Calculated properties

Calculations on Ge₂Si₃ (No. 74) ((010) biaxial strain, ε = -1%) with DFT (PBEsol) yield a mean atomic volume of 20.7 Å³/atom.
Calculations on B20 PtAl with EAM (force field) yield a mean atomic volume of 15.3 Å³/atom.
Calculations on Sn₃SeTe₂ (No. 164) with AM05 yield a mean atomic volume of 30.2 Å³/atom.
Calculations on Ga₈TeSe₄S₃ (No. 156) (at 4 GPa) with r2SCAN+D3(BJ) yield a mean atomic volume of 21.9 Å³/atom.
Calculations on SrMg₂Ag₂ (No. 139) with PET-OMat-S (machine-learned potential) yield a mean atomic volume of 25.4 Å³/atom.
With hybrid DFT (HSE06), we obtain for NiAgPd₂Au₂ (No. 156) (remark: doubtful) a mean atomic volume of 16.0 Å³/atom.
With hybrid DFT (HSE06), we obtain for digallium tritelluride (No. 169) a mean atomic volume of 32.2 Å³/atom.
With PET-OMAD-S (machine-learned potential), we obtain for Ba₂BiTaO₆ (No. 148) a mean atomic volume of 15.6 Å³/atom.
With DFT (PBEsol), we obtain for InGa₆Sb₅As₂ (No. 160) ((0001) biaxial strain, ε = -1.5%) a mean atomic volume of 27.1 Å³/atom.
Calculations on AlInSi₂S₆ (No. 149) with HSE06+D3 yield a mean atomic volume of 21.0 Å³/atom.
With r2SCAN+SOC, we obtain for Ti₂MoPt (No. 123) a mean atomic volume of 15.6 Å³/atom.
With DFT (PBEsol), we obtain for MgMnRu₂ (No. 166) a mean atomic volume of 13.3 Å³/atom.
Calculations on Ga3Al3As4Sb2 (P3m1) with hybrid DFT (HSE06) yield a mean atomic volume of 25.0 Å³/atom.
With GFN1-xTB (tight binding), we obtain for Pb₃SnSe₄ (No. 139) a mean atomic volume of 25.0 Å³/atom.
Calculations on PbSi₅ (No. 42) with DFT (PBEsol) yield a mean atomic volume of 24.0 Å³/atom.
Calculations on Ti₄WCu₃ (No. 123) with CHGNet 0.3.0 (machine-learned potential) yield a mean atomic volume of 14.8 Å³/atom.
Calculations on Zn2SbPO6 (Cmcm) with DFT (r2SCAN) yield a mean atomic volume of 12.2 Å³/atom.
Calculations on Co₅Al₆ (No. 71) with DFT (r2SCAN) yield a mean atomic volume of 12.1 Å³/atom.
Calculations on platinum dinitride (No. 205) (uniaxial strain ε = +1% along [001]) with hybrid DFT (HSE06) yield a mean atomic volume of 9.2 Å³/atom.
With OFR2, we obtain for ZrGa₆ (No. 225) a mean atomic volume of 18.2 Å³/atom.
With rev-vdW-DF2, we obtain for CrPt3Se8 (C2/m) a mean atomic volume of 20.6 Å³/atom.
Experiment gives unstrained Sb4Te3 (R-3m) a volume of 31.50 Å³/atom (293 K, diffraction). With rev-vdW-DF2, we obtain for Sb₄Te₃ (No. 166) (uniaxial strain ε = -1.2% along [0001]) a mean atomic volume of 32.0 Å³/atom.
Calculations on C₅H₈Te₃ (No. 15) with r2SCAN+D3(BJ) yield a mean atomic volume of 15.1 Å³/atom.
Calculations on Fe4CoNi3 (P4mm) (+3% biaxial strain in the (100) plane) with MACE-MPA-0 (machine-learned potential) yield a mean atomic volume of 12.0 Å³/atom.
When PbTe (Fm-3m) is measured, the volume is 29.18 Å³/atom (diffraction). Calculations on lead(II) telluride (No. 194) with r2SCAN+rVV10 yield a mean atomic volume of 34.8 Å³/atom.
With DFT (r2SCAN), we obtain for Hf₆RhSn₂ (No. 189) a mean atomic volume of 21.0 Å³/atom.
Calculations on delafossite AgScO₂ (No. 166) with PBEsol+U yield a mean atomic volume of 13.5 Å³/atom.
Calculations on Cd₃Zn₄SSe₆ (No. 8) with PET-MAD-S 1.6 (machine-learned potential) yield a mean atomic volume of 24.7 Å³/atom.
With GFN1-xTB (tight binding), we obtain for Si₅Ge₃Sn₂ (No. 8) (uniaxial strain ε = +1.5% along [001]) a mean atomic volume of 24.4 Å³/atom.
With DFT (PBEsol), we obtain for Mg₄NiRhFe₂Sb₄ (No. 23) a mean atomic volume of 18.5 Å³/atom.
Calculations on Ti2Cr2CN3 (Cmm2) (+1.5% uniaxial strain along [001]) with DFT (r2SCAN) yield a mean atomic volume of 9.4 Å³/atom.
With DFT (PBEsol), we obtain for Ni₂Ge₃Si (No. 39) (at 6 GPa) a mean atomic volume of 13.7 Å³/atom.